Simulation summary

MgZn4Te5 (magnesium zinc telluride) (space group No. 82) by DFT-HSE06 => calculated direct gap Eg^dir 2.49 eV
Sr2CdAs2 (space group Cmc21) by HSE06+D3 => cell volume per atom 27.2 A^3/atom [experimental value: volume 28.52 Å³/atom (150 K, diffraction)]
La2Ga6AlB (lanthanum gallium aluminum boride) (space group No. 164) by DFT-r2SCAN => mass density 6.25 g/cm^3, energy of cohesion 3.70 eV/atom, DOS(EF) 0.414 per eV per atom
Mo3Rh4 (space group P21/m) by DFT-r2SCAN => bulk modulus B0 288 GPa
YB (space group R-3m) by r2SCAN+D4 => magnetic moment 0.00 Bohr magnetons per atom
YCu4In (space group F-43m) by DFT-r2SCAN => E_f -0.30 eV/atom
Li4P2O7 (space group No. 2) by DD-RSH-CAM => calculated DD-RSH-CAM band gap 10.81 eV
Ag8Mg3Ga4MoF28 (space group No. 6) by DFT-HSE06 => calculated band gap Eg 0.99 eV
Hf2Ga3Al intermetallic (space group No. 65), neutral Hf vacancy (VHf), Hf-rich growth conditions by DFT-r2SCAN => formation enthalpy 2.33 eV
ScTi3N (scandium titanium nitride) (space group No. 221) by DFT-r2SCAN => maximum local magnetic moment 0.45 Bohr magnetons, saturation magnetization 0.00 T, spin polarization ratio at the Fermi energy (absolute value) 0.00 %, energy of the lowest non-ferromagnetic order relative to the ferromagnetic state -22 meV per magnetic atom
LaPd2Ga intermetallic (space group No. 62), (100) surface plane by DFT-r2SCAN => specific surface energy 1.17 J/m²
Mg2CdTe3 (magnesium cadmium telluride) (space group No. 36) by DD-RSH-CAM with spin-orbit coupling => calculated band gap Eg 3.03 eV
K2U7O22 (potassium uranium oxide) (space group No. 55) by DFT-r2SCAN => volume expansion upon Li insertion -0.1 %, average Li intercalation voltage 2.78 V, average binding energy per Li atom in the voids 2.78 eV, inserted Li per f.u. 1, energy above competing phases after full Li insertion 22 meV atom⁻¹
RbTbSe4 (rubidium terbium selenide) (space group No. 125), neutral Tb vacancy (VTb), Tb-rich growth conditions by DFT-r2SCAN => formation enthalpy 6.67 eV
LiCu2Si (lithium copper silicide) (space group No. 225) by DFT-r2SCAN => shear modulus 63 GPa, E-modulus 161 GPa
NdCu2Sn2 intermetallic (space group No. 12), (40-1) surface plane by r2SCAN+rVV10 => specific surface energy 0.95 J/m²